compound, space group, system, functional, remark, V/N [Å3/atom], experimental value
monoclinic La₂SO₆, "C2/c, #15", -0.8% (010) biaxial strain, CHGNet 0.3.0 (machine-learned potential), -, 14, -
trigonal NbSi₇C₈, "P3m1, #156", -, PET-OMAD-S (machine-learned potential), -, 11, -
delta-WN, P-6m2, at 4 GPa, PBE, -, 10, WN (P-6m2) at ambient pressure: volume = 10.23 Å³/atom (diffraction)
AuAs3, P4/mmm, -, PBEsol, -, 20, -
hexagonal InTiScC, "P6̄m2, #187", -, PET-OMat-S (machine-learned potential), -, 17, -
GaAl2N3, Cm, +1% biaxial strain in the (001) plane, PBE, -, 11, -
Ba2AlSbO6, P4/mmm, -, SevenNet-l3i5 (machine-learned potential), -, 13, -
hexagonal PdNi, "P6̄m2, #187", -, PBEsol, -, 13, -
LiVO2, R3m, -, PBE, doubtful, 9, -
bcc molybdenum, -, at p = 20 GPa, PBE, -, 15, Mo (Im-3m) at ambient pressure: volume = 15.58 Å³/atom (diffraction)
orthorhombic CrVCoO₄, "Imma, #74", -, PBE+U, -, 11, -
hexagonal NbTaCN, "P6̄m2, #187", +2% (0001) biaxial strain, PET-MAD-S 1.6 (machine-learned potential), -, 12, -
α-plumbous fluoride, "Pnma, #62", -, rev-vdW-DF2, -, 16, volume = 16.01 Å³/atom (diffraction)
monoclinic ordered Hf₀.₅Zr₀.₅O₂, "Pc, #7", -2.4% strain applied along the [001] axis, PBEsol, -, 11, -
rhombohedral NaGeI₃, "R3m, #160", -, PET-OMat-S (machine-learned potential), -, 48, -
hexagonal Ga₉Co₂K, "P6/mmm, #191", -, MACE-MPA-0 (machine-learned potential), -, 18, -